First-principles data

Calculations on monoclinic barium pyroarsenate [C2/m, No. 12] with DFT (PBEsol) yield a volume per atom of 18.3 Å^3/atom.
With DFT (r2SCAN), we obtain for trigonal gallium aluminum phosphide GaAl2P3 [P3m1, No. 156] ([0001] axis strained uniaxially by -0.8%) a volume per atom of 20.3 Å^3/atom.
Calculations on orthorhombic LiSb3O4Br2 [Amm2, No. 38] with DFT (r2SCAN) yield a volume per atom of 17.6 Å^3/atom.
Calculations on La4SeS3O4 [Cm] (at 6 GPa) with DFT (PBEsol) yield a volume per atom of 18.2 Å^3/atom.
Calculations on tetragonal Ru-Al compound Ru2Al3 [I4/mmm, No. 139] with OFR2 yield a volume per atom of 13.4 Å^3/atom.
Calculations on trigonal tin bismuth telluride SnBiTe3 [P-31m, No. 162] with rev-vdW-DF2 yield a volume per atom of 35.9 Å^3/atom.
With DFT (r2SCAN), we obtain for monoclinic gold indium fluoride Au5InF8 [C2/m, No. 12] a volume per atom of 18.3 Å^3/atom.
With DFT (PBEsol), we obtain for orthorhombic AlGa2NiRh2Ti3 [Amm2, No. 38] a volume per atom of 14.3 Å^3/atom.
With DFT (r2SCAN), we obtain for indium monotelluride-II ([111] axis strained uniaxially by -2.4%) a volume per atom of 30.0 Å^3/atom. As measured, unstrained InTe (Fm-3m) has a volume of 29.22 Å³/atom (diffraction).
With DFT (PBEsol), we obtain for Ba2Nb5O9 [P4/mmm] (+2.25% biaxial strain in the (100) plane) a volume per atom of 13.6 Å^3/atom. Measurements on unstrained Ba2Nb5O9 (P4/mmm) find a volume of 13.29 Å³/atom (diffraction).
With MS0, we obtain for LiNbOsSn [F-43m] a volume per atom of 15.6 Å^3/atom.
With DFT (PBEsol), we obtain for trigonal Hf-Zr-Ti-Ga compound HfZr3Ti3Ga [P3m1, No. 156] a volume per atom of 19.1 Å^3/atom.
Calculations on hcp Ru [P63/mmc] with GFN1-xTB (tight binding) yield a volume per atom of 14.1 Å^3/atom. In the lab, it shows a volume of 13.55 Å³/atom (diffraction).
With hybrid DFT (HSE06), we obtain for trigonal Ta-Co-Ru-Al compound Ta3Co7RuAl [P3m1, No. 156] a volume per atom of 13.5 Å^3/atom.
With DFT (r2SCAN), we obtain for monoclinic Pd-Au-In compound Pd4AuIn [C2/m, No. 12] (-1.6% (001) biaxial strain) a volume per atom of 16.0 Å^3/atom.
With DFT-LDA, we obtain for zincblende CaAs a volume per atom of 35.1 Å^3/atom. Measurements on CaAs (P-62m) find a volume of 26.39 Å³/atom (diffraction).